GGA-PBE predicts that Cd5SeTe4 in I-4 has a mh* (harmonic average over directions) of 0.140 m_e.
GGA-PBEsol gives a freestanding sheet of O2Sn (uniaxially strained in-plane by +2%, normal to a shortest lattice vector) (remark: doubtful) a mh* (harmonic average over directions) of 3.574 m_e.
GGA-PBE predicts that monoclinic Al3GaO12Zn6 in Cm, monoclinic (-2% uniaxial deformation along [001]) has a mh* (harmonic average over directions) of 1.230 m_e, a strain-induced change in total energy of 1.750 meV per atom and an applied uniaxial stress (σ > 0 for tension) of -2.543 GPa.
GGA-PBE gives GeHfO4 in Cmmm a mh* (harmonic average over directions) of 1.756 m_e, an isotropic shear modulus μ (Hill approximation) of 110.2 GPa, a VRH Young's modulus of 281.0 GPa, a νH of 0.274 and a longitudinal wave speed cL in a polycrystal of 6.767 km s⁻¹.
GGA-PBE predicts that orthorhombic La2Na2O3Se in Imm2, orthorhombic (remark: doubtful) has a mh* (harmonic average over directions) of 0.948 m_e.
GGA-PBEsol gives monoclinic GeN4SiSn in Pm, monoclinic ((100)-plane biaxial strain: -3.6%, cell clamped out of plane) (remark: doubtful) a mh* (harmonic average over directions) of 2.300 m_e.
GGA-PBEsol predicts that tetragonal ordered CsCl0.5Br0.5 in P4mm, tetragonal ((001) plane strained biaxially by -1.5%) (remark: doubtful) has a mh* (harmonic average over directions) of 1.742 m_e.
GGA-PBEsol predicts that orthorhombic Ba4O10Ti3 in Cmce, orthorhombic (+1.2% uniaxial deformation along [010]) (remark: doubtful) has a mh* (harmonic average over directions) of 1.643 m_e.
r2SCAN+D3(BJ) predicts that KSrIn3P4 in P-43m (remark: doubtful) has a mh* (harmonic average over directions) of 3.972 m_e.
GGA-PBEsol predicts that CaPbHfTiO6 in Pm (at 6 GPa) (remark: doubtful: the cells may differ in a second way, such as a distortion that only some of them made, so their differences needn't come from the stated change) has a mh* (harmonic average over directions) of 0.849 m_e.
r²SCAN gives CsLi3S2 in P-3m1 a mh* (harmonic average over directions) of 2.524 m_e.
r²SCAN predicts that delafossite AlCuO2 in R-3m, rhombohedral (remark: doubtful) has a mh* (harmonic average over directions) of 2.467 m_e. When it is measured, the hole mass is 0.9 m_e (delafossite 3R, single crystal, in the basal plane, 300 K, ARPES).
rev-vdW-DF2 predicts that monoclinic BN2Na3 in P2_1/c, monoclinic ((100)-plane biaxial strain: +1.6%, cell clamped out of plane) has a mh* (harmonic average over directions) of 3.429 m_e.
r²SCAN predicts that tetragonal NbO4Y in P-4m2, tetragonal (under 10 GPa) has a mh* (harmonic average over directions) of 1.350 m_e.
GGA-PBE gives monoclinic GeHf3N8Sn4 in Pm, monoclinic a mh* (harmonic average over directions) of 0.594 m_e.
GGA-PBEsol predicts that monoclinic K2Se5Sn2 in C2/c, monoclinic ((010) plane strained biaxially by +2%) has a mh* (harmonic average over directions) of 0.958 m_e, a strain-induced change in total energy of 3.024 meV per atom and a direction-averaged in-plane stress σip (positive for tension) of 0.816 GPa.